First-principles data

At the optB88-vdW level, rhombohedral PtTe (space group R$\bar{3}$m) shows a unit cell dimension a of 4.011 Å and a c-axis lattice parameter of 20.546 Å. When PtTe (R-3m) is measured, a = 3.963, c = 19.983 Å (ZrCl type, monoclinic structure described in idealised rhombohedral symmetry, hexagonal axes).
According to r2SCAN+rVV10, h-lutetium manganite (space group P6$_{3}$cm) has a G$_{iso}$ of 80.3 GPa, an E$_{iso}$ of 210 GPa, an aggregate Poisson's ratio of 0.307, a C11 of 244 GPa, a C12 of 131 GPa and a C13 of 136 GPa.
At the HSE06 hybrid DFT level, triclinic KAg$_{2}$SbS$_{3}$ (space group P$\bar{1}$) shows a heat of formation of -0.5 eV atom⁻¹.
According to DFT (PBEsol), vacancy-ordered double perovskite rubidium hexabromotellurate has a unit cell dimension a of 10.708 Å. In experiments on Rb2TeBr6 (Fm-3m), a = 10.713 Å (X-ray diffraction).
According to vdW-DF2, orthorhombic zinc silicon nitride (space group Pna2$_{1}$) has a heat of formation of -0.7 eV atom⁻¹.
According to BLYP, monoclinic Na$_{2}$CdGe$_{2}$Se$_{6}$ (space group Cc) (remark: it relaxed far from the starting structure) has a unit cell dimension a of 8.151 Å, a lattice parameter b of 13.786 Å, a c-axis lattice parameter of 12.979 Å and a β of 101.50 °.
According to r2SCANh, half-Heusler titanium cobalt antimonide has a calculated E$_{g}$^dir of 2.48 eV.
According to r2SCAN+D3, tetragonal bismuth oxyselenide (space group I4/mmm) has an average volume per atom of 18 Å3/atom. Measurements on it find a volume of 18.49 Å³/atom (diffraction).
At the r2SCAN+D4 level, rock-salt europium telluride (space group Fm$\bar{3}$m) shows a spin moment per Eu atom of 6.90 μB. When it is measured, the ordered moment is 6.94 μB (NaCl type, for Eu, extrapolated to 0 K).
According to LAK, ferroelectric lithium tantalate has a heat of formation of -3.0 eV atom⁻¹. When it is measured, the formation enthalpy is -1416 kJ/mol (rhombohedral, powder, 298 K, oxide melt solution calorimetry with thermochemical cycle).
At the revPBE level, orthorhombic Ag$_{2}$Nb(S$_{2}$)(P$_{2}$S$_{6}$) (space group Pnma) shows a unit cell dimension a of 12.892 Å, a lattice parameter b of 27.176 Å and a c-axis lattice parameter of 7.009 Å. Experiment gives Ag2Nb(S2)(P2S6) (Pnma) a = 12.219, b = 26.372, c = 6.752 Å (diffraction, on the paper's own axes).
At the HSE06 hybrid DFT level, type-I clathrate K$_{4}$Si$_{23}$ shows an average volume per atom of 20 Å3/atom. When it is measured, the volume is 20.24 Å³/atom (diffraction).
According to HSEsol, monoclinic GdCOB (space group Cm) has a G$_{iso}$ of 45.4 GPa, an E$_{iso}$ of 120 GPa, an aggregate Poisson's ratio of 0.319, a C11 of 180 GPa, a C12 of 70.6 GPa and a C13 of 87.2 GPa.
At the B3LYP level, rutile TiO2 (space group P42/mnm) shows an incompressibility of 226 GPa. Experiment gives it a bulk modulus of 213 GPa (Hill average of measured elastic constants).
According to DFT (PBE), orthorhombic Cs$_{2}$ZnGe$_{3}$Se$_{8}$ (space group P2$_{1}$2$_{1}$2$_{1}$) has a unit cell dimension a of 7.709 Å, a lattice parameter b of 13.785 Å and a c-axis lattice parameter of 18.033 Å. As measured, Cs2ZnGe3Se8 (P212121) has a = 7.576, b = 12.619, c = 17.654 Å (293 K, diffraction, on the paper's own axes).
According to revPBE+D3, tetragonal bismuth oxychloride (space group P4/nmm) (remark: the highest polar mode's) has a TO phonon frequency at Γ of 466 cm-1.
According to r2SCAN meta-GGA, YAg (space group Pm-3m) has a cohesive energy of 3.83 eV atom⁻¹.
At the optB88-vdW level, yellow-phase cesium tin iodide shows a heat of formation of -1.0 eV atom⁻¹.
At the B3LYP level, CoTiO3 (space group R-3) shows a static k value of 22. When CoTiO3 (R-3) is measured, the static permittivity is 18.96 (powder, 0 K, capacitance at 1 kHz).
According to r2SCANh, monoclinic In$_{4}$(P$_{2}$S$_{6}$)$_{3}$ (space group P2$_{1}$/c) has a calculated E$_{g}$^dir of 2.57 eV.
According to DFT (PBE), rutile ruthenium dioxide (remark: without LO-TO splitting) has a highest-frequency Γ mode without LO–TO splitting of 678 cm-1. As measured, it has a highest zone-centre phonon of 715 cm⁻¹ (rutile, B2g, highest of Raman-active modes only, Raman scattering).
According to HSE06 hybrid DFT, hübnerite (manganese tungstate) (remark: in its own antiferromagnetic order) has a total magnetic moment per atom of 0.0 μB per atom.
At the DFT (PBE) level, CoGa2O4 (space group Imma) (remark: in its own antiferromagnetic order) shows a total magnetic moment per atom of 0.0 μB per atom.
According to HSE06 hybrid DFT, hexagonal MnPtGa has a heat of formation of -0.7 eV atom⁻¹.
According to RPA, Heusler Co$_{2}$FeGe (space group Fm$\bar{3}$m) (on the r2SCAN structure) has a cohesive energy of 4.28 eV atom⁻¹.
According to DFT-LDA, CrBr3 (space group R-3) (remark: the highest polar mode's) has a TO phonon frequency at Γ of 305 cm-1.
According to r2SCAN+D4, RbClO3 (space group R3m) has a heat of formation of -0.9 eV atom⁻¹. Experiment gives RbClO3 (R3m) a formation enthalpy of -402.9 kJ/mol, or -0.8352 eV/atom (298 K).
At the DFT-LDA level, ZrTe3O8 (space group Ia-3) shows a static k value of 70. In the lab, it shows a static permittivity of 67.5 (ceramic, at 4 GHz).
According to revPBE+D3, EuBiW2O9 (space group Pnma) has a spin moment per Eu atom of 5.96 μB.
At the optB88-vdW level, orthorhombic perovskite sodium magnesium fluoride shows a G$_{iso}$ of 43.9 GPa, an E$_{iso}$ of 110 GPa, an aggregate Poisson's ratio of 0.249, a C11 of 140 GPa, a C12 of 42.0 GPa and a C13 of 51.1 GPa. As measured, it has a shear modulus of 46.7 GPa (single crystal, Brillouin spectroscopy).
According to vdW-DF-cx, half-Heusler niobium iron antimonide has a G$_{iso}$ of 85.4 GPa, an E$_{iso}$ of 221 GPa, an aggregate Poisson's ratio of 0.296, a C11 of 336 GPa, a C12 of 103 GPa and a C13 of 103 GPa.
At the r2SCAN meta-GGA level, monoclinic KBaB$_{5}$O$_{9}$ (space group P2$_{1}$/c) shows a c-axis lattice parameter of 8.478 Å and a β of 104.56 °.